MACE-MPA-0 (machine-learned potential) gives Pb$_{3}$Hf$_{2}$TiO$_{9}$ (space group P4/mmm) a mean atomic volume of 13.8 Å3/atom.

LDA gives GeBiSbS4 (space group R3m) a mean atomic volume of 22.2 Å3/atom.

LDA gives FeSb (space group Cmcm) (-1.6% biaxial strain in the (001) plane) a net spin moment of 0.00 μ_B/atom.

GGA-PBEsol predicts that HfWO$_{4}$ (space group Cmmm) has a density of states within about 0.2 eV of the Fermi energy of 0.708 states/eV per atom.

Experimentally, Si3N4 (Fd-3m) has a band gap of 4.8 eV (c (cubic)). HSE06@PBE predicts that gamma-trisilicon tetranitride (space group Fd$\bar{3}$m) has a theoretical bandgap of 4.63 eV.

r²SCAN predicts that a 2D sheet of MgSnS$_{2}$ (uniaxial Δa/a$_{0}$ = +1%, with a the shortest lattice vector) (remark: doubtful) has a m$_{h}$* (harmonic average over directions) of 1.518 m_e.

GGA-PBE gives Ti$_{2}$PtPdSi$_{4}$ (space group Pm) (under uniaxial strain of -1% in the [010] direction) a density of states within about 0.2 eV of the Fermi energy of 0.438 states/eV per atom, a strain energy E$_{s}$ of 0.328 meV/atom and a stress along the uniaxial loading direction (positive for tension) of -0.699 GPa.

GGA-PBE predicts that W$_{2}$MoSi$_{6}$ (space group C222) has a lattice constant a of 4.616 Å, a unit-cell edge length b of 8.005 Å, a lattice constant c of 6.637 Å, a crystallographic density D$_{x}$ of 8.561 g/cc, a mean distance to the closest neighbouring atom of 2.574 Å and a shortest bond length from Si to its first coordination sphere of 2.567 Å.

Experiment gives unstrained BaAu5 (CaZn5 type, P6/mmm) a = 5.69, c = 4.54 Å. r²SCAN gives BaAu$_{5}$ (space group P6/mmm) (under uniaxial strain of +4.5% in the [1$\bar{1}$00] direction) (remark: doubtful) a lattice constant c of 4.476 Å.

LDA gives BaSnZr2O6 (space group I-42m) (remark: doubtful: it includes the strain energy of another functional's geometry) an E$_{form}$ of -3.22 eV/atom.

In experiments on unstrained MgSiN2 (Pna21), the density is 3140 kg/m³ (ceramic, 300 K). GGA-PBEsol predicts that chalcopyrite magnesium silicon nitride (under uniaxial strain of +0.5% in the [001] direction) has a lattice constant a of 4.600 Å, a lattice constant c of 8.031 Å, a crystallographic density D$_{x}$ of 3.143 g/cc, a mean distance to the closest neighbouring atom of 1.839 Å, a shortest bond length from Mg to its first coordination sphere of 2.097 Å and a longest Mg bond length in the first coordination shell of 2.097 Å.

GGA-PBEsol predicts that ordered In$_{0.5}$Al$_{1.5}$O$_{3}$ (space group Cm) (same cell size and shape as GaAl$_{3}$O$_{6}$) has an electron effective mass m* of 0.36 m_e.

PET-MAD-S 1.6 (machine-learned potential) predicts that Ag$_{8}$SnSe$_{6}$ (space group Pmn2$_{1}$) (+3% biaxial strain parallel to (001)) has a strain energy E$_{s}$ of 6.089 meV/atom and an average in-plane stress (tensile positive) of 1.390 GPa.

revPBE gives NaLiCr2F8 (space group Immm) (+2.4% biaxial strain in the (100) plane) (remark: doubtful: it includes the strain energy of another functional's geometry) a strain energy E$_{s}$ of -4.338 meV/atom.

GGA-PBEsol gives PbTi$_{2}$SnO$_{6}$ (space group P4/mmm) an E$_{form}$ of -2.36 eV/atom.

GGA-PBE gives TaTi$_{3}$C$_{4}$ (space group Pm$\bar{3}$m) a lattice constant a of 4.376 Å, a crystallographic density D$_{x}$ of 7.383 g/cc and a mean distance to the closest neighbouring atom of 2.188 Å.

r²SCAN predicts that Ga$_{2}$AlSb$_{3}$ (space group I$\bar{4}$m2) has a crystallographic density D$_{x}$ of 5.065 g/cc, a mean distance to the closest neighbouring atom of 2.660 Å, a lattice constant a of 4.350 Å, a lattice constant c of 18.42 Å and a ⟨d⟩ from the Sb site to its 4 NNs of 2.662 Å.

r²SCAN predicts that ordered TiSi$_{0.5}$Ge$_{1.5}$ (space group C2) (+1% [001] uniaxial strain, lateral dimensions fixed) has a theoretical bandgap of 0.00 eV.

r²SCAN gives LaRu$_{3}$Si$_{2}$ (space group P6/mmm) (at a pressure of 12 GPa) (remark: doubtful: it relaxed to a cell whose proportions differ from the given one's by over 8%) a density of states within about 0.2 eV of the Fermi energy of 0.285 states/eV per atom.

MACE-MPA-0 (machine-learned potential) gives NiSi$_{2}$ (nickel disilicide) (space group Fm$\bar{3}$m) (+3% biaxial strain parallel to (110)) a strain energy E$_{s}$ of 14.83 meV/atom and an average in-plane stress (tensile positive) of 5.609 GPa.

GFN1-xTB (tight binding) predicts that Ge$_{5}$Si (space group P3m1) (remark: without LO-TO splitting) has a highest optical phonon frequency at Γ of 317 cm⁻¹.

WC predicts that ordered Hf$_{0.5}$Zr$_{0.5}$Si (space group P2$_{1}$/m) (-0.5% biaxial strain parallel to (001)) has a density of states within about 0.2 eV of the Fermi energy of 0.237 states/eV per atom, a strain energy E$_{s}$ of 0.784 meV/atom and an average in-plane stress (tensile positive) of -1.459 GPa.

PBE+D3(BJ) predicts that ZrTe2 (space group P-3m1) (at 2 GPa) has a minimum optical phonon frequency ω$_{min}$ at the Γ point (imaginary modes negative) of 104.3 cm⁻¹.

SCAN predicts that Cs$_{3}$Sr (space group Pm$\bar{3}$m) has a mean atomic volume of 94.6 Å3/atom.

GGA-PBE predicts that WMo$_{2}$Si$_{6}$ (space group C222) (biaxially strained by +1.5% in the (010) plane, cell otherwise fixed) has a strain energy E$_{s}$ of 9.819 meV/atom and an average in-plane stress (tensile positive) of 7.495 GPa.

GGA-PBEsol gives a 2D sheet of CdCl$_{2}$ (cadmium dichloride) (-0.8% in-plane biaxial strain) (remark: without LO-TO splitting) a highest optical phonon frequency at Γ of 240 cm⁻¹.

GGA-PBE predicts that Ta$_{2}$VC$_{3}$ (space group C2/c) has a density of states within about 0.4 eV of the Fermi energy of 0.440 states/eV per atom.

Measurements on CdTe (F-43m) find a volume of 34.01 Å³/atom (diffraction). RPBE gives rock-salt CdTe (space group Fm-3m) a mean atomic volume of 30.3 Å3/atom.

r²SCAN predicts that Zn$_{4}$SiGe$_{3}$N$_{8}$ (space group P1) (under uniaxial strain of +1.2% in the [010] direction) has a longest Si bond length in the first coordination shell of 1.784 Å and an average lateral strain of -0.293 %.

PET-OMat-S (machine-learned potential) predicts that FeTaO4 (space group P2/c) has a mean atomic volume of 11.2 Å3/atom.

GGA-PBE predicts that Co$_{2}$PdPtCu$_{4}$ (space group P4mm) (biaxially strained by +1.5% in the (001) plane, cell otherwise fixed) has a theoretical bandgap of 0.00 eV.

Experimentally, CdO (Fm-3m) has an optical gap of 2.29 eV (polycrystal, direct, Burstein-shifted, electron concentration 0.9 to 1.6e20 cm-3, photocurrent quantum yield spectra). PBE0 predicts that wurtzite cadmium monoxide (space group P6$_{3}$mc) (biaxially strained by +2% in the (0001) plane, cell otherwise fixed) has a theoretical bandgap of 1.78 eV.